Q: What does r2SCAN give for LaAg4Sn [#216]?
A: The electronic DOS in a window of about ±0.4 eV centered on the Fermi energy is 0.501 states/eV per atom.

Q: What does r²SCAN+SOC give for the (110) surface plane of YZr2Zn [#99] (9.3 Å thick)?
A: The electronic DOS in a window of about ±0.2 eV centered on the Fermi energy is 1.263 states/eV per atom.

Task: estimate the rev-vdW-DF2 result for a neutral Ge-on-Te antisite in Sc10Ge3Te3 [#189] (32 atoms per supercell).
Answer: electronic DOS in a window of about ±0.4 eV centered on the Fermi energy 0.827 states/eV per atom

Q: What does BEEF-vdW give for the (010) surface plane of Y6CSe3S2 [#12] (5.8 Å thick) (remark: doubtful: it includes the strain energy of another functional's geometry)?
A: The specific surface energy is 0.94 J m⁻².

Task: estimate the PBEsol result for BaAg2Zn2 [#139].
Answer: cell volume per atom 22.3 Å³ per atom

Q: What does HISS give for Zn replacing Cu in CuMoO4-III [#2] (1/4 substitution) (remark: not the ground state)?
A: The calculated max. energy gap near E_F is 3.604 eV, the calculated energy separation between the highest filled and lowest empty states is 3.604 eV, the total spin moment per cell is 3 μ_B and the maximum local spin moment is 0.808 μ_B.

Q: What does SevenNet-l3i5 (machine-learned potential) give for the (110) surface of W2MoGe2Si4 [I4mm] (9.1 Å film)?
A: The specific surface energy is 1.46 J m⁻².

Q: What does PBEsol give for LaGa3Al [#107]?
A: The ΔH_f is -0.49 eV per atom.

Q: What does PBEsol give for a sheet of HfZrVS6?
A: The lattice constant a is 6.035 Å and the distance between the outermost atomic planes is 2.889 Å.

Task: estimate the r2SCAN result for Zr substituting for Sr in SrPdAgSi2 [I-4m2] (1 in 5).
Answer: electronic DOS in a window of about ±0.4 eV centered on the Fermi energy 0.368 states/eV per atom

Q: What does r2SCAN give for a neutral Mo-on-Pt antisite in Mo2RhPt [#123] (32-atom cell, μ_i = μ_i(pure element))?
A: The formation energy is 1.50 eV.

Q: What does r²SCAN+D3(BJ)-ATM give for the (110) surface plane of AgCu9 [#123] (5.5 Å thick) (remark: doubtful: it includes the strain energy of another functional's geometry)?
A: The specific surface energy is 1.81 J m⁻².

Q: What does r2SCAN give for MgCe [#221]?
A: The cell volume per atom is 29.2 Å³ per atom.
Experiment gives MgCe (Pm-3m) a volume of 29.61 Å³/atom (diffraction).

Task: estimate the DD-PBE0 result for Fe replacing Ru in Na4RuH6 [#167] (1/4 substitution).
Answer: calculated max. energy gap near E_F 4.528 eV and calculated energy separation between the highest filled and lowest empty states 4.528 eV

Q: What does r2SCAN give for the (100) surface of Pd5Sn [Cmmm] (8.0 Å film)?
A: The mean nearest-neighbor separation is 2.718 Å, the film thickness (nucleus to nucleus) is 6.038 Å and the closest atom–atom distance is 2.680 Å.

Task: estimate the PBEsol result for Au replacing Hg in Na3HgF6 [#146] (1/4 substitution) (remark: doubtful: the average over energy may be far from the value at the Fermi level itself, and can even change the other way).
Answer: electronic DOS in a window of about ±0.4 eV centered on the Fermi energy 0.516 states/eV per atom

Task: estimate the r2SCAN result for the (110) surface plane of TiAuZn2 [#216] (6.6 Å thick).
Answer: specific surface energy 1.39 J m⁻²

Q: What does PBEsol give for Cd replacing Bi in Zr6BiSb [#200] (1/4 substitution)?
A: The substitution energy E_sub is 0.70 eV.

Q: What does PBEsol give for Co2Pd3Ni4 [#12]?
A: The longitudinal wave velocity of the polycrystalline aggregate is 5.681 km s⁻¹, the S-wave velocity of the polycrystalline material is 2.930 km s⁻¹ and the Debye temperature (elastic) is 427.4 K.

Q: What does PET-OMat-S (machine-learned potential) give for Fe11CoB4 [Pm]?
A: The ΔH_f is -0.21 eV per atom.

Task: estimate the r²SCAN+D3(BJ) result for the (11-20) surface of TiCuAl2 [R-3m] (4.2 Å film) (remark: doubtful: it includes the strain energy of another functional's geometry).
Answer: specific surface energy 1.69 J m⁻²

Q: What does PBEsol give for Ir18FeSn17 [#160]?
A: The lattice constant a is 11.88 Å and the c-axis lattice parameter is 16.77 Å.

Task: estimate the HSE06 result for the (11-20) surface plane of Hf4InC2Sb [#187] (6.7 Å thick).
Answer: electron work function 3.63 eV

Q: What does HSE06 give for the (010) surface plane of PbSnSSe [#8] (6.3 Å thick)?
A: The calculated lowest direct bandgap is 1.534 eV.